DFT results

Within G0W0@r2SCAN (with r2SCAN's spin-orbit coupling added), calcium tellurite (space group Pnma) is found to have a calculated direct QP gap (G₀W₀+SOC) of 5.67 eV and a calculated G₀W₀+SOC gap difference E_g(direct) − E_g(fundamental) of 0.09 eV.

ZnSnO2F2 (space group Cmmm) (temperature: 300, grain: 20) was studied in Boltzmann equation in PET-MAD, on a structure that the potential relaxed and DFT didn't, where its average lattice thermal conductivity at 300 K for a grain size of 20 nm (BTE, machine-learning potential) equals 4.94 W/mK.

Na2PbNiO4 (space group P2/m) (temperature: 300) was studied in Boltzmann equation in the hybrid HSE06 (remark: without scattering by spins), where its average κ_L at 300 K (HSE06, BTE) equals 5.31 W/mK, its smallest eigenvalue of κ_lat (HSE06, phonon BTE, T = 300 K) equals 3.33 W/mK and its HSE06 Boltzmann-transport lattice thermal conductivity anisotropy (highest/lowest direction) at 300 K equals 2.08.

Within DFT-r2SCAN, CuAl5S8 thiospinel is found to have a ΔE_f of -1.18 eV atom⁻¹.

Within derived from AMSET without the carriers' screening of phonons (r2SCAN's bands fitted to HSE06's, with spin-orbit coupling), and from the phonons' Boltzmann equation (r2SCAN+rVV10), Ag3TaTe4 (space group P-43m) (temperature: 300) is found to have a maximum p-type thermoelectric figure of merit at 600 K (κ_L scaled from 300 K) of 0.87.

Within Boltzmann equation in r2SCAN, CsScBr4 (space group P21/c) (temperature: 300) is found to have a mean ratio of phonon line width to phonon frequency at 300 K (DFT-BTE, r2SCAN) of 9.68 %.

Ag2Hg2InAsSe6 (space group Cm) was studied in BEEF-vdW, where its magnetic moment equals 0.00 μB per atom.

Within r2SCAN+rVV10, CsKSb (space group Pnma) is found to have a shear modulus μ of 8 GPa and an E of 20 GPa.

MnVS3 (space group P2_1/m) was studied in DFT-r2SCAN, where its ΔE_f equals -1.04 eV atom⁻¹.

Within DFT-r2SCAN, HfTi3Ir4Sn4 (space group P-43m) is found to have a shear modulus μ of 43 GPa and an E of 119 GPa.

Within DFT-r2SCAN, KCr3Te3 (space group P63/m) is found to have a magnetic moment of 0.00 μB per atom.

The (13-2) face of Bi4Sc2In6Ga4O21 (space group Cm) was studied in DFT-r2SCAN, where its surface formation energy equals 0.87 J/m^2.

CoIr2Sn3 (space group Amm2) was studied in DFT-r2SCAN, where its shear modulus μ equals 73 GPa and its E equals 187 GPa.

Cu2MgIn2S5 (space group Cm) was studied in Boltzmann equation in the hybrid HSE06, where its κ_C/(κ_P + κ_C) at 300 K (phonon BTE, HSE06) equals 2.60 %, its ratio of the largest to the smallest principal lattice thermal conductivity at 300 K calculated with the HSE06 hybrid functional equals 1.3, its smallest eigenvalue of the HSE06 κ_l tensor at 300 K equals 4.79 W/mK, its mean relative phonon linewidth at 300 K (HSE06) equals 3.2 % and its average κ_L at 300 K (HSE06, BTE) equals 5.40 W/mK.

NdCuSb2 (space group P4/nmm) was studied in DFT-r2SCAN (remark: 4f levels left out), where its calculated energy band gap equals 0.00 eV.

YBiO3 (space group R-3) was studied in DFT-HSE06, where its calculated energy band gap equals 4.55 eV. As measured, YBiO3 (defective fluorite-type cubic, Fm-3m) has a smallest direct gap of 3.6 eV (film, spectroscopic ellipsometry and optical transmission).

CsBr2Cl5 (space group P-1) was studied in r2SCAN+rVV10, where its cell volume per atom equals 30.0 Å^3/atom.

Sr9Cd4Bi8Te (space group Pbam) was studied in r2SCAN+rVV10, where its K_0 equals 35 GPa.

Within DFT-r2SCAN, Ac3ThBi4 (space group C2/m) is found to have a D_calc of 9.32 g/cm³, a signed distance to the hull of all other phases (positive above) of -5 meV atom⁻¹, an atomization energy per atom of 4.37 eV atom⁻¹ and a D(E_F) of 0.32 per eV per atom.

Within DFT-r2SCAN, K7NaSn2Ge6 (space group Pa-3) is found to have a magnetic moment of 0.00 μB per atom.

Within DFT-r2SCAN, La3Bi3O11 (space group Pn-3) is found to have a cell volume per atom of 15.0 Å^3/atom.

MgZnTeSe (space group R3m) was studied in r2SCAN+rVV10, where its r2SCAN Boltzmann-transport lattice thermal conductivity κ_l along the best-conducting direction at 300 K equals 15.03 W/mK and its κ_L enhancement of the isotopically pure crystal over natural abundance at 300 K in r2SCAN with van der Waals interactions equals 4.8 %.

MnPd2 (space group Immm) was studied in DFT-r2SCAN, where its magnetic moment equals 0.00 μB per atom.

The (11-23) face of TlPbZrNbO6 (space group R3m) was studied in DFT-r2SCAN, where its surface formation energy equals 0.81 J/m^2.